Computed values

Formula, Space group, System, Functional, Result, experiment
MnH12TeO9, No. 146, at 3 GPa, WC, largest spin moment on one atom 4.449 μB, -
Ti6MnCo, I4/mmm, -, DFT-r2SCAN, density of states within about 0.2 eV of the Fermi level 1.108 states/eV per atom, -
BeHgZn3Te5, No. 44, -, DFT-r2SCAN, hole mass (harmonic mean over directions) 0.236 m_e, -
Fe3Sn, P63/mmc, +0.5% uniaxial strain along [1-100], AM05, magnetic moment 1.7 μB/atom, "Fe3Sn (P63/mmc): net moment = 1.7 μB/atom (at 2 K, by SQUID magnetometry, on a single crystal)"
CuTiO3 (copper titanate), No. 62, -, DFT-HSE06, calculated band gap 2.5 eV, -
Li3BiSe4, No. 139, -, DFT-PBEsol, density of states within about 0.2 eV of the Fermi level 0.829 states/eV per atom, -
Lu3Cu3SeS5, No. 157, +4.5% shear strain between [1-100] and [11-20], DFT-HSE06, calculated band gap 2.4 eV, -
MoCu3Co2, No. 187, -, DFT-PBEsol, formation energy 0.3 eV/atom, -